Simulation summary

* indium sesquioxide (In<sub>2</sub>O<sub>3</sub>) (Pnma): LDA (remark: doubtful: it includes the strain energy of another functional's geometry) heat of formation -1.62 eV atom⁻¹ [lab value: In2O3 (Ia-3): formation enthalpy -925.8 kJ/mol (298 K, Kubaschewski thermochemical tables)]
* arsenic(III) telluride (As<sub>2</sub>Te<sub>3</sub>), 2D sheet, +2.4% biaxial strain in its plane: r2SCAN average nearest-neighbor distance ⟨d<sub>NN</sub>⟩ 2.697 Å, thickness t measured between outermost atomic centres 5.963 Å, shortest center-to-vertex distance in the As coordination polyhedron 2.609 Å, longest As–X distance (X = first-shell neighbor) 2.992 Å
* In<sub>3</sub>Se<sub>2</sub>S, 2D sheet, +1% biaxial strain in its plane: r2SCAN average nearest-neighbor distance ⟨d<sub>NN</sub>⟩ 2.610 Å, thickness t measured between outermost atomic centres 5.356 Å, shortest center-to-vertex distance in the In coordination polyhedron 2.548 Å, longest In–X distance (X = first-shell neighbor) 2.802 Å
* Sn2FeTaO6 (P4/mmm): PBEsol V/N 12.3 Å3/atom
* NiFe (C2/m), +1.6% uniaxial strain along [001]: revTPSS DOS within ~0.2 eV of E<sub>F</sub> 0.827 states/eV per atom, Fermi velocity averaged over the Fermi surface 3.231 10⁵ m/s, degree of spin polarisation around E<sub>F</sub> -61.93 %, largest atomic spin magnetic moment 2.691 μ_B [lab value: unstrained NiFe (alloy, Fm-3m): ordered moment 2.6 μB (for Fe, neutron diffuse scattering)]
* Ag2InSn (Cmmm), +2% biaxial strain in the (010) plane: r2SCAN longest Sn–X distance (X = first-shell neighbor) 3.218 Å, perpendicular strain ε<sub>⊥</sub> along the (010) normal -1.913 %
* VBi<sub>2</sub>CrO<sub>6</sub> (C2/c): PBE+U heat of formation -2.03 eV atom⁻¹
* K<sub>2</sub>TaNbO<sub>6</sub> (P4mm): PBE (remark: doubtful) electron effective mass m* 0.42 m_0
* Rb<sub>2</sub>Se<sub>3</sub> (Cmc2<sub>1</sub>), -0.75% uniaxial strain along [010]: vdW-DF-C09 calculated min. direct gap 0.700 eV
* anatase TiO2 (I41/amd), +0.8% biaxial strain in the (100) plane: CHGNet 0.3.0 (machine-learned potential) strain-induced change in total energy 0.868 meV per atom, average in-plane stress (tensile positive) 1.412 GPa
* monoclinic lithium sulphate, -2.25% uniaxial strain along [010], other dimensions held: MACE-MPA-0 (machine-learned potential) strain-induced change in total energy 1.512 meV per atom, applied uniaxial stress (σ > 0 for tension) -1.732 GPa
* Sr<sub>2</sub>GaVN<sub>4</sub> (P4mm): PBE calculated E<sub>gap</sub> 0.00 eV
* Sn<sub>2</sub>GeSe<sub>6</sub> (P-31m): r2SCAN0 calculated min. direct gap 2.333 eV
* ordered TlCl<sub>0.5</sub>I<sub>0.5</sub> (Amm2), -2.4% biaxial strain in the (001) plane: LDA calculated E<sub>gap</sub> 1.40 eV
* NaCl-type lanthanum nitride, +2.4% uniaxial strain along [001], other dimensions held: MACE-MPA-0 (machine-learned potential) strain-induced change in total energy 5.844 meV per atom, applied uniaxial stress (σ > 0 for tension) 3.978 GPa
* chromium disilicide (CrSi<sub>2</sub>) (I4/mmm): PBE mass density 5.029 g/cm³, average nearest-neighbor distance ⟨d<sub>NN</sub>⟩ 2.470 Å, a 3.080 Å, length of lattice vector c 7.528 Å, minimum nearest-neighbour distance for Cr 2.500 Å [lab value: CrSi2 (C40, P6222): density 4910 kg/m³]